| compound | space group | case | measured | method | result |
|---|---|---|---|---|---|
| NbRuPtAl | P4mm | - | - | GGA-PBEsol | a-axis lattice constant 2.898 angstrom; lattice parameter c 6.994 angstrom; density ρ 11.76 g cm⁻³; nearest-neighbor distance averaged over all atoms 2.611 angstrom |
| alpha-MoB2 | P6/mmm | at 12 GPa | MoB2 (AlB2 (C32) type, P6/mmm) at ambient pressure: a = 3.06 Å (boron-deficient, near 70 at.% B, X-ray diffraction); MoB2 (AlB2 type, P6/mmm) at ambient pressure: density 7780 kg/m³ | GGA-PBEsol | a-axis lattice constant 2.987 angstrom; lattice parameter c 3.233 angstrom; density ρ 7.815 g cm⁻³; nearest-neighbor distance averaged over all atoms 1.938 angstrom; shortest bond length from Mo to its first coordination sphere 2.364 angstrom; longest center-to-vertex distance in the Mo coordination polyhedron 2.364 angstrom |
| BeZnSe2 | R3m | +0.5% biaxial strain in the (0001) plane | - | GGA-PBEsol | a-axis lattice constant 3.829 angstrom; lattice parameter c 18.70 angstrom; density ρ 4.875 g cm⁻³; nearest-neighbor distance averaged over all atoms 2.282 angstrom; shortest bond length from Zn to its first coordination sphere 2.398 angstrom; longest center-to-vertex distance in the Zn coordination polyhedron 2.429 angstrom |
| Ga2AlN3 | I-4m2 | - | - | GGA-PBEsol | a-axis lattice constant 3.156 angstrom; lattice parameter c 13.34 angstrom; density ρ 5.210 g cm⁻³; nearest-neighbor distance averaged over all atoms 1.921 angstrom |
| In3P2As | I-4m2 | - | - | GGA-PBEsol | a-axis lattice constant 4.209 angstrom; lattice parameter c 17.81 angstrom; density ρ 5.066 g cm⁻³; nearest-neighbor distance averaged over all atoms 2.566 angstrom |
| rock-salt CaO | Fm-3m | at 15 GPa | CaO (Fm-3m) at ambient pressure: density 3.35 g/cm³ (theoretical (fully dense)); CaO (cubic, Fm-3m) at ambient pressure: a = 4.811 Å | GGA-PBEsol | a-axis lattice constant 4.607 angstrom; density ρ 3.810 g cm⁻³; nearest-neighbor distance averaged over all atoms 2.303 angstrom; shortest bond length from O to its first coordination sphere 2.303 angstrom; longest center-to-vertex distance in the O coordination polyhedron 2.303 angstrom; volume change -9.817 % |
| AlB2-type TiB2 | - | biaxially strained by -1.5% in the (0001) plane | unstrained TiB2 (AlB2 type, P6/mmm): density 4.52 g/cm³ (X-ray density); unstrained TiB2 (P6/mmm): a = 3.03, c = 3.23 Å | GGA-PBEsol | a-axis lattice constant 2.972 angstrom; lattice parameter c 3.208 angstrom; density ρ 4.702 g cm⁻³; nearest-neighbor distance averaged over all atoms 1.927 angstrom; shortest bond length from B to its first coordination sphere 1.716 angstrom; longest center-to-vertex distance in the B coordination polyhedron 1.716 angstrom |
| ordered Hf0.5Ti0.5N | P4/nmm | - | - | GGA-PBEsol | a-axis lattice constant 3.100 angstrom; lattice parameter c 8.731 angstrom; density ρ 10.07 g cm⁻³; nearest-neighbor distance averaged over all atoms 2.102 angstrom |
| CaCd2P2 | P-3m1 | biaxially strained by +1.2% in the (0001) plane | unstrained CaCd2P2 (CaAl2Si2 type, P-3m1): a = 4.277, c = 7.031 Å (X-ray diffraction), density 4.87 g/cm³ (X-ray density, X-ray diffraction) | GGA-PBEsol | a-axis lattice constant 4.303 angstrom; lattice parameter c 6.873 angstrom; density ρ 4.925 g cm⁻³; nearest-neighbor distance averaged over all atoms 2.693 angstrom; shortest bond length from P to its first coordination sphere 2.622 angstrom; longest center-to-vertex distance in the P coordination polyhedron 2.976 angstrom |
| AlB2-type ScB2 | - | P = 3 GPa | ScB2 (P6/mmm) at ambient pressure: a = 3.15, c = 3.52 Å (diffraction), density 3.667 g/cm³ (X-ray density) | GGA-PBEsol | a-axis lattice constant 3.112 angstrom; lattice parameter c 3.464 angstrom; density ρ 3.805 g cm⁻³; nearest-neighbor distance averaged over all atoms 2.030 angstrom; shortest bond length from B to its first coordination sphere 1.797 angstrom; longest center-to-vertex distance in the B coordination polyhedron 1.797 angstrom |
| TlSe-type TlInTe2 | I4/mcm | - | a = 8.48, c = 7.189 Å (tetragonal TlSe-type (B37), powder, X-ray diffraction) | GGA-PBEsol | a-axis lattice constant 8.405 angstrom; lattice parameter c 7.134 angstrom; density ρ 7.571 g cm⁻³; nearest-neighbor distance averaged over all atoms 3.009 angstrom |
| AlBAs2 | R3m | - | - | GGA-PBEsol | a-axis lattice constant 3.678 angstrom; lattice parameter c 18.61 angstrom; density ρ 4.287 g cm⁻³; nearest-neighbor distance averaged over all atoms 2.180 angstrom; shortest bond length from As to its first coordination sphere 2.073 angstrom; longest center-to-vertex distance in the As coordination polyhedron 2.464 angstrom |
| GeSi3 | P-4m2 | - | - | r²SCAN | a-axis lattice constant 3.884 angstrom; lattice parameter c 5.485 angstrom; density ρ 3.149 g cm⁻³; nearest-neighbor distance averaged over all atoms 2.369 angstrom; shortest bond length from Si to its first coordination sphere 2.361 angstrom; longest center-to-vertex distance in the Si coordination polyhedron 2.393 angstrom |
| normal spinel MgAl2O4 | - | - | a = 8.08 Å, density 3.55 g/cm³ (spinel, given as specific gravity) | GGA-PBEsol | a-axis lattice constant 8.106 angstrom; density ρ 3.549 g cm⁻³; nearest-neighbor distance averaged over all atoms 1.926 angstrom; mean Mg–neighbor distance (4 nearest neighbors) 1.944 angstrom |
| Al3N2P | P3m1 | - | - | GGA-PBEsol | a-axis lattice constant 3.292 angstrom; lattice parameter c 8.429 angstrom; density ρ 2.938 g cm⁻³; nearest-neighbor distance averaged over all atoms 1.968 angstrom |
| α-GeTe | R3m | - | a = 4.162, c = 10.672 Å (polycrystal, 295 K, XRD), density 6.2 g/cm³ (rhombohedral, low-temperature, experimental density) | GGA-PBEsol | a-axis lattice constant 4.163 angstrom; lattice parameter c 10.45 angstrom; density ρ 6.362 g cm⁻³; nearest-neighbor distance averaged over all atoms 2.836 angstrom |
| NbSiAs | P4/nmm | P = 4 GPa | NbSiAs (P4/nmm) at ambient pressure: a = 3.491, c = 7.899 Å | GGA-PBEsol | a-axis lattice constant 3.448 angstrom; lattice parameter c 7.820 angstrom; density ρ 7.000 g cm⁻³; nearest-neighbor distance averaged over all atoms 2.576 angstrom; shortest bond length from Nb to its first coordination sphere 2.635 angstrom; longest center-to-vertex distance in the Nb coordination polyhedron 2.783 angstrom |
| GaAl2P2As | Cm | - | - | GGA-PBEsol | a-axis lattice constant 12.97 angstrom; cell length b 3.913 angstrom; lattice parameter c 5.527 angstrom; density ρ 3.410 g cm⁻³; nearest-neighbor distance averaged over all atoms 2.377 angstrom; conventional-cell β 115.2 ° |
| rock-salt TiN | - | P = 1.5 GPa | TiN (Fm-3m) at ambient pressure: density 5.39 g/cm³; TiN (NaCl type, Fm-3m) at ambient pressure: a = 4.235 Å | GGA-PBEsol | a-axis lattice constant 4.197 angstrom; density ρ 5.559 g cm⁻³; nearest-neighbor distance averaged over all atoms 2.099 angstrom; shortest bond length from N to its first coordination sphere 2.099 angstrom; longest center-to-vertex distance in the N coordination polyhedron 2.099 angstrom; volume change -0.488 % |
| MgO | Fm-3m | -1% biaxial strain in the (111) plane | unstrained MgO (Fm-3m): density 3.58 g/cm³ (Irtran 5); unstrained MgO (periclase, Fm-3m): a = 4.211 Å (powder, from sulfate calcined at 1200-1500 C, 30 nm crystallites) | GGA-PBEsol | a-axis lattice constant 4.187 angstrom; density ρ 3.648 g cm⁻³; nearest-neighbor distance averaged over all atoms 2.093 angstrom; shortest bond length from O to its first coordination sphere 2.093 angstrom; longest center-to-vertex distance in the O coordination polyhedron 2.093 angstrom; lattice strain Δd/d0 of the (111) planes 0.357 % |
| 2H-SnS2 | P-3m1 | -1% biaxial strain in the (0001) plane | unstrained SnS2 (berndtite, P-3m1): density 4.5 g/cm³ (synthetic); unstrained SnS2 (hexagonal, P-3m1): a = 3.648, c = 5.899 Å | PBE+D3(BJ) | a-axis lattice constant 3.631 angstrom; lattice parameter c 5.842 angstrom; density ρ 4.551 g cm⁻³; nearest-neighbor distance averaged over all atoms 2.573 angstrom; shortest bond length from S to its first coordination sphere 2.573 angstrom; longest center-to-vertex distance in the S coordination polyhedron 2.573 angstrom |
| GaBP2 | P3m1 | P = 3 GPa | - | GGA-PBEsol | a-axis lattice constant 3.455 angstrom; lattice parameter c 5.867 angstrom; density ρ 3.900 g cm⁻³; nearest-neighbor distance averaged over all atoms 2.059 angstrom; shortest bond length from Ga to its first coordination sphere 2.231 angstrom; longest center-to-vertex distance in the Ga coordination polyhedron 2.311 angstrom |
| K3OI | Pm-3m | - | a = 5.283 Å (diffraction) | GGA-PBEsol | a-axis lattice constant 5.268 angstrom; density ρ 2.955 g cm⁻³; nearest-neighbor distance averaged over all atoms 2.852 angstrom; shortest bond length from I to its first coordination sphere 3.725 angstrom; longest center-to-vertex distance in the I coordination polyhedron 3.725 angstrom |
| rutile RhO2 | - | P = 6 GPa | RhO2 (P42/mnm) at ambient pressure: density 7.2 g/cm³; RhO2 (rutile, P42/mnm) at ambient pressure: a = 4.486, c = 3.088 Å | GGA-PBEsol | a-axis lattice constant 4.427 angstrom; lattice parameter c 3.066 angstrom; density ρ 7.455 g cm⁻³; nearest-neighbor distance averaged over all atoms 1.923 angstrom; shortest bond length from Rh to its first coordination sphere 1.923 angstrom; longest center-to-vertex distance in the Rh coordination polyhedron 1.952 angstrom |